Computed values

We ran PBEsol+D3(BJ) on fluorine (space group Cmce, #64) (at 1 GPa) and found that its V/N is 12.4 Å³/atom.
When TiNbGe4 (space group F222, #22) is calculated with HSE06, the compression modulus is 143 GPa.
When La2Ni (space group I4/mcm, #140) is calculated with PET-OMat-S (machine-learned potential), the enthalpy of formation is -0.18 eV per atom.
We ran MS2 on Zr2ZnC (space group P63/mmc, #194) (remark: doubtful: it includes the strain energy of another functional's geometry) and found that its enthalpy of formation is -0.55 eV per atom.
When Rb2Na2HgP2 (space group R-3m, #166) is calculated with PET-MAD-S 1.6+D3(BJ) (machine-learned potential), the shear modulus (VRH average) is 5.41 GPa, the polycrystalline Young's modulus (Hill) is 14.84 GPa, the C11 is 32.20 GPa, the C12 is 10.12 GPa, the C13 is 12.60 GPa and the C33 is 42.12 GPa.
We ran HSE12s on delta′-dititanium nitride (+2% biaxial strain in the (001) plane) and found that its V/N is 12.6 Å³/atom. When unstrained Ti2N (I41/amd) is measured, the volume is 12.58 Å³/atom (diffraction).
We ran HSE06 on ZrV3C4 (space group Pmm2, #25) (on the lattice of TiV3C4) and found that its min. optical phonon freq. at Γ (imag. as negative) is 114.6 1/cm.
When beta-brass (ZnCu) (space group Pm-3m, #221) is calculated with r2SCAN, the V/N is 12.4 Å³/atom. In the lab, it shows a volume of 12.77 Å³/atom (diffraction).
When lanthanum vanadate (space group P2/c, #13) (on the lattice of LaTaO4) is calculated with DD-r²SCANH, the computed lowest direct bandgap is 4.082 eV.
We ran PET-OMAD-S (machine-learned potential) on HfWGaC (space group P-3m1, #164) and found that its min. optical phonon freq. at Γ (imag. as negative) is 58.69 1/cm.
When LaYCuZn (space group F-43m, #216) (on the lattice of LaYAgZn) is calculated with HSE06, the DOS within ~0.2 eV of EF is 0.697 states/eV per atom and the ⟨vF⟩ is 4.418 10⁵ m/s.
We ran PBEsol on Lu2PtAg (space group P4/mmm, #123) and found that its DOS within ~0.2 eV of EF is 0.558 states/eV per atom, its ⟨vF⟩ is 6.516 10⁵ m/s, its shear modulus (VRH average) is 37.08 GPa, its polycrystalline Young's modulus (Hill) is 99.63 GPa, its C11 is 145.8 GPa and its C12 is 91.78 GPa.
When ZrPt2Se5Te (space group Cm) is calculated with SCAN+rVV10, the V/N is 24.2 Å³/atom.
When GaNbO4 (space group Pnc2) is calculated with PET-OMAD-S (machine-learned potential) (remark: without LO-TO splitting), the highest Γ-point phonon frequency is 823 1/cm.
When Ga4NP3 (space group Pmm2) is calculated with HSE06 (remark: without LO-TO splitting), the highest Γ-point phonon frequency is 567 1/cm.
When MoFe2GaN (space group P4/mmm, #123) is calculated with SevenNet-l3i5 (machine-learned potential), the V/N is 11.4 Å³/atom.
We ran PBEsol on Fe3Zn (space group P-6m2, #187) and found that its computed energy gap is 0.00 eV.
When Li2ThGeSe2S2 (space group P2/m, #10) is calculated with PET-MAD-S 1.6 (machine-learned potential), the shear modulus (VRH average) is 27.28 GPa, the polycrystalline Young's modulus (Hill) is 67.32 GPa, the frequency of the highest optical mode at Γ in the computed cell is 322.1 1/cm, the VRH Poisson's ratio is 0.234, the polycrystalline longitudinal elastic wave velocity vl is 3.944 km/s and the transverse wave speed cT in a polycrystalline solid is 2.325 km/s.
We ran r2SCAN on HfRhPdZn (space group I-4m2, #119) and found that its density is 12.17 g/cm³, its average nearest-neighbor distance ⟨dNN⟩ is 2.743 Å, its cell parameter a is 4.152 Å, its unit-cell parameter c is 7.173 Å and its average distance from the Pd site to its 12 nearest neighbors is 2.808 Å.
When ZnSnBi2 (space group I-42d) (-1.5% uniaxial strain along [001]) is calculated with r2SCAN (remark: without LO-TO splitting), the highest Γ-point phonon frequency is 170 1/cm.
We ran mBEEF on NaScSSe (space group P3m1) (remark: doubtful) and found that its reciprocal of the direction-averaged inverse hole effective mass is 0.538 m_0.
We ran mBEEF on ordered Cd0.5Zn0.5Rh (space group Fm-3m, #225) and found that its DOS within ~0.2 eV of EF is 0.598 states/eV per atom.
When WPtCd (space group P4/nmm) (+1.5% biaxial strain in the (001) plane) is calculated with MACE-MPA-0 (machine-learned potential) (remark: without LO-TO splitting), the highest Γ-point phonon frequency is 149 1/cm.
We ran WC on Ba3SrHf2S8 (space group C2) and found that its V/N is 29.2 Å³/atom.